DFT-r2SCAN predicts that La₂CoSn₄ [Amm2] has a bulk elastic modulus of 59 GPa.
DFT-r2SCAN gives SrGe₃ [I4/mmm] a bulk elastic modulus of 50 GPa.
DFT-r2SCAN predicts that Sc₃Al₅O₁₂ [R3̄] has a bulk elastic modulus of 223 GPa.
DFT-r2SCAN predicts that α-CuGaO₂ has a bulk elastic modulus of 175 GPa. Experimentally, CuGaO2 (R-3m) has a bulk modulus of 202 GPa (delafossite, powder).
DFT-r2SCAN gives Mn₂ScO₆ [P3̄1m] a bulk elastic modulus of 192 GPa.
DFT-r2SCAN gives Zr₂NiSi [P2₁/m] a bulk elastic modulus of 143 GPa.
DFT-r2SCAN gives Sr₃Ni₂O₅ [Immm] a bulk elastic modulus of 123 GPa.
DFT-r2SCAN predicts that BaCu₃As₂ [C2/m] has a bulk elastic modulus of 65 GPa.